Computed values

PBE0 gives WMoS4 in P-6m2, no. 187 (biaxially strained by -3% in the (0001) plane) a calculated VBM–CBM gap of 2.1 eV. In experiments on unstrained WMoS4 (alloy, P63/mmc), the band gap is 1.4 eV (photoluminescence at ambient conditions). r2SCAN predicts that Ti2S3Te in P3m1, no. 156 has a calculated VBM–CBM gap of 0.0 eV. HSE06@PBE gives zinc-blende GaAs in F-43m, no. 216 (-4.5% [111] uniaxial strain, lateral dimensions fixed) a calculated VBM–CBM gap of 0.9 eV. Experimentally, unstrained GaAs (cubic, F-43m) has a band gap of 1.4 eV (298 K). r2SCAN predicts that ScIn2GaO6 in P-6m2, no. 187 (pressure: 8 GPa) has a calculated VBM–CBM gap of 2.5 eV. HSE06@PBE gives W2MoO9 in Cmmm, no. 65 ((100)-plane biaxial strain: +3%, cell clamped out of plane) a calculated VBM–CBM gap of 1.7 eV. LDA predicts that AlGaAs2 in P1, no. 1 has a calculated VBM–CBM gap of 1.0 eV. r2SCAN predicts that Tl2CdGeTe4 in I-42m, no. 121 has a calculated VBM–CBM gap of 0.7 eV. PBE predicts that NiCoRuAl3 in P4mm, no. 99 has a calculated VBM–CBM gap of 0.0 eV. HSE06 gives Sr2Mg3As2O2 in I4/mmm, no. 139 a calculated VBM–CBM gap of 2.0 eV. r2SCAN predicts that Zn4Se2TeS in Amm2, no. 38 has a calculated VBM–CBM gap of 1.1 eV. LDA gives Zn3GeO4 in Cm, no. 8 (pressure: 3 GPa) a calculated VBM–CBM gap of 0.2 eV. PBEsol gives Cr5FeSe3Te3 in P3m1, no. 156 (biaxially strained by -1% in the (0001) plane) a calculated VBM–CBM gap of 0.0 eV. HSE06 gives YInN2 in P4/nmm, no. 129 a calculated VBM–CBM gap of 1.7 eV. HSE06@PBE gives CaAl2ZrO6 in R32, no. 155 a calculated VBM–CBM gap of 5.7 eV. HSE06 predicts that Cd3SeTe2 in P3m1, no. 156 has a calculated VBM–CBM gap of 1.2 eV. PBE+D3(BJ) gives IrSe2 in P-3m1, no. 164 (biaxially strained by +1.2% in the (0001) plane) a calculated VBM–CBM gap of 0.0 eV. Experiment gives unstrained IrSe2 (Pnma) an optical gap of 1.0 eV (298 K, approximate).